First-principles data

Within r²SCAN, L12 CrNi₃ [Pm3̄m] (under uniaxial strain of +1% in the [001] direction) is found to have a net magnetic moment μ of 0.5 μ_B/atom.
Within AM05+U+SOC, CoPt₃O₆ [Cmmm] (remark: not the ground state) is found to have a net magnetic moment μ of 0.3 μ_B/atom.
Ti₃Zn₂Cd [Cmmm] was studied in r2SCAN+D3(BJ), where its net magnetic moment μ equals 0.5 μ_B/atom.
Tm2In [P63/mmc] (at 3 GPa) was studied in HSE (remark: doubtful: the cells may be in different spin or electronic states, so their differences needn't come from the stated change), where its net magnetic moment μ equals 1.0 μ_B/atom.
PtCoSi [F4̄3m] (at the lattice parameters of PtPdSi) was studied in GGA-PBEsol, where its net magnetic moment μ equals 0.0 μ_B/atom.
Within TASK, Fr₂MnI₂Cl₄ [I4/mmm] (-1% equibiaxial strain in (001)) is found to have a net magnetic moment μ of 0.3 μ_B/atom.
Within rev-vdW-DF2, Ni₂AuCu [C2/m] is found to have a net magnetic moment μ of 0.2 μ_B/atom.
AuFeI₄ [I4̄] was studied in rev-vdW-DF2 (remark: not the ground state), where its net magnetic moment μ equals 0.8 μ_B/atom.
Experiment gives TiCo2Ga (Fm-3m) a saturation moment per atom of 0.188 μB (L2_1). Within r²SCAN, full-Heusler TiCo₂Ga is found to have a net magnetic moment μ of 0.3 μ_B/atom.
FeGa [Pm3̄m] was studied in HISS (remark: doubtful: the run may have ended in a false, metastable or unconverged electronic or spin state), where its net magnetic moment μ equals 1.2 μ_B/atom.
Within r²SCAN, RhPdAg₄ [Pmmm] is found to have a net magnetic moment μ of 0.1 μ_B/atom.
In the lab, unstrained Mn2CoGa (F-43m) shows a saturation moment per atom of 0.525 μB (5 K, magnetometry). Within GGA-PBEsol, Mn₂CoGa [F4̄3m] (+1.2% equibiaxial strain in (001)) (remark: doubtful) is found to have a net magnetic moment μ of 0.5 μ_B/atom.
MnRuP₄ [P2/m] was studied in r²SCAN, where its net magnetic moment μ equals 0.2 μ_B/atom.
Within r²SCAN, MoAs₂ [Pa3̄] is found to have a net magnetic moment μ of 0.7 μ_B/atom.
Within PBEsol+SOC, Y₃CoZn₂ [P4/mmm] is found to have a net magnetic moment μ of 0.1 μ_B/atom.
Mg3Pt6Co2Ni [C2/m] was studied in r²SCAN, where its net magnetic moment μ equals 0.5 μ_B/atom.
Within GGA-PBEsol, Sc₆Co₃NiZn₂ [I4mm] is found to have a net magnetic moment μ of 0.1 μ_B/atom.
Within LDA+SOC, VSe [P6₃/mmc] (-2.4% (0001) biaxial strain, out-of-plane dimension fixed) (remark: not the ground state) is found to have a net magnetic moment μ of 1.1 μ_B/atom.
Within MS0, TiVCo₂Bi₂ [P4̄m2] (remark: doubtful) is found to have a net magnetic moment μ of 0.2 μ_B/atom.
Within AM05, BaAg₂MoS₄ [I222] (remark: not the ground state) is found to have a net magnetic moment μ of 0.2 μ_B/atom.
Experiment gives FeRh2Sb (phase not stated) a saturation moment per atom of 0.7 μB (77 K, in 7 kOe). Within HSE, tetragonal Heusler FeRh₂Sb is found to have a net magnetic moment μ of 0.9 μ_B/atom.
CoNi₇ [Fm3̄m] was studied in TM, where its net magnetic moment μ equals 0.8 μ_B/atom.
When MnCo2Sn (Fm-3m) is measured, the saturation moment per atom is 1.27 μB (saturation magnetisation). MnCo₂Sn [Fm3̄m] was studied in HSE, where its net magnetic moment μ equals 1.9 μ_B/atom.
Pr₂AlNiO₆ [R3̄] was studied in GGA-PBEsol, where its net magnetic moment μ equals 0.5 μ_B/atom.